Calculated properties

Crystal, Space group, Case, Functional, Remark, Result, experiment
AgCu5, Amm2, "(010) surface, 3.9 Å film", DFT (PBEsol), -, γ_surf 1.65 J m-2, -
Ag2Pd9Mo, P4/mmm, "neutral Pd vacancy (V_Pd) (site 1 of 4), simulation box of 24 atoms", DFT (PBEsol), -, electronic DOS in a window of about ±0.4 eV centered on the Fermi energy 0.993 states/eV per atom, -
PtSr2H6(110), Cmce, slab thickness = 5.1 Å, DFT (PBEsol), -, electron affinity χ 1.98 eV, -
CdCaPH, P63mc, -, PET-MAD-S 1.6 (machine-learned potential), -, average volume per atom 19.0 A^3/atom, -
chalcopyrite zinc tin arsenide, -, "Mo at the Zn position (Mo_Zn), 1-in-8 replacement", r2SCAN meta-GGA, -, ΔE_sub 2.38 eV, -
NbZr3Hf, -, "(010)-oriented slab, ~14 Å thick, indexed on the ordered crystal's axes, outermost Zr replaced by Sc", HSE03, -, electronic DOS in a window of about ±0.2 eV centered on the Fermi energy 1.166 states/eV per atom, -
Al3NiTi2, -, "(10-10)-oriented slab, ~9 Å thick, indexed on the ordered crystal's axes, outermost Al replaced by Cu", r2SCAN meta-GGA, -, electronic DOS in a window of about ±0.2 eV centered on the Fermi energy 0.671 states/eV per atom; electron spin polarization in an energy window around EF 2.31 %; maximum local spin moment 0.960 μ_B, -
YSeO3F, P21/m, -, HSE06 hybrid DFT, -, calculated band gap Eg 5.62 eV, -
GaPt2Ti2Sb(110), I-42d, slab thickness = 4.3 Å, TASK, -, calculated band gap Eg 0.00 eV, -
Sn2Ge3SeTe4(100), Imm2, slab thickness = 8.4 Å, optPBE-vdW, doubtful: it includes the strain energy of another functional's geometry, γ_surf 0.25 J m-2, -
GaVMgO4, Imma, "neutral native O interstitial (O_i), simulation box of 28 atoms", r2SCAN+D3(BJ), -, electronic DOS in a window of about ±0.4 eV centered on the Fermi energy 0.109 states/eV per atom; electron spin polarization in an energy window around EF 99.13 %; net magnetic moment of the simulation cell (spin only) 6 μ_B; maximum local spin moment 1.642 μ_B, -
Ta2N (ditantalum nitride), P-31m, "(11-20) facet, slab thickness = 10.5 Å", r2SCAN+SOC, -, workfunction 3.92 eV, -
IrGe4, P3121, "Sn at the Ir position (Sn_Ir), 1-in-6 replacement", r2SCAN meta-GGA, -, electronic DOS in a window of about ±0.4 eV centered on the Fermi energy 0.280 states/eV per atom, -
Au2Sn3, R-3c, "(10-11) surface, 11.7 Å film", r2SCAN+SOC, -, calculated band gap Eg 0.00 eV, -
Cd5S2Se2Te(010), Cm, slab thickness = 4.3 Å, HSE06 hybrid DFT, -, γ_surf 0.25 J m-2, -
InPt2Ba2(010), C2/c, slab thickness = 12.4 Å, r2SCAN meta-GGA, -, γ_surf 0.83 J m-2, -
Ni5Ir, P-62m, -, HSE06 hybrid DFT, -, net spin moment 0.80 μB per atom, -
Co4Sb4Te3S, P1, -, r2SCAN meta-GGA, -, mixing enthalpy with respect to P21/c CoSbS and P21/c CoSbTe 42.97 meV atom⁻¹, -
Nb2O2F3, C2/c, -, DFT (PBEsol), -, calculated band gap Eg 0.00 eV, -
CuAuYMg, F-43m, "Ag at the Au position (Ag_Au), 1-in-8 replacement", r2SCAN meta-GGA, -, lattice constant a 6.773 Å; mean dopant–neighbour distance over the 8 closest atoms 2.955 Å; relative change in mean atomic volume 0.216 %, -
Pt3Ag5, P4/mmm, "(110) surface, 9.9 Å film", r2SCAN meta-GGA, -, mean nearest-neighbor separation 2.788 Å; extent of the slab's atomic coordinates along the surface normal 8.277 Å; min. internuclear distance 2.673 Å, -
MoSc2O6(001), P42/mnm, slab thickness = 9.3 Å, SCAN+rVV10, -, electron affinity χ 2.66 eV, -
HgAg2O4, I41/a, "neutral Ag vacancy (V_Ag), simulation box of 28 atoms", mTASK, -, net magnetic moment of the simulation cell (spin only) 3.002 μ_B; maximum local spin moment 0.610 μ_B, -
TiCu5, F-43m, -, optB88-vdW, -, electronic DOS in a window of about ±0.4 eV centered on the Fermi energy 0.625 states/eV per atom, -
Al3Ir, P63/mmc, "Pd at the Ir position (Pd_Ir), 25% Pd doping", v2-sregTM, -, electronic DOS in a window of about ±0.4 eV centered on the Fermi energy 0.254 states/eV per atom, -
TlLiSe2(110), I-42d, slab thickness = 10.5 Å, DFT-LDA, -, "calculated direct gap Eg,dir 1.153 eV", -
Ni3Ta2(100), P4/nmm, slab thickness = 4.7 Å, r2SCAN meta-GGA, -, γ_surf 3.18 J m-2, -
Ba4SSe3(11-20), R-3m, slab thickness = 9.2 Å, r2SCAN+D4, -, E_vac − E_VBM 4.06 eV, -
Pd7SnP2Te2, I4/mmm, -, DFT-LDA, -, electronic DOS in a window of about ±0.4 eV centered on the Fermi energy 0.397 states/eV per atom, -
BaNb2O6, Pbam, "(100) surface, 6.1 Å film", HSEsol, -, "calculated direct gap Eg,dir 4.521 eV", "bulk BaNb2O6 (C2221): band gap = 3.77 eV (powder, diffuse reflectance)"
InLuBa2Se5, P21, "neutral antisite In on the Lu sublattice (In_Lu), vs. pure elements, 36 atoms/cell", r2SCAN+D3(BJ), -, energy of formation 3.82 eV, -
InCa3N3(0001), P63/m, slab thickness = 5.0 Å, r2SCAN meta-GGA, -, electron affinity χ 2.69 eV, -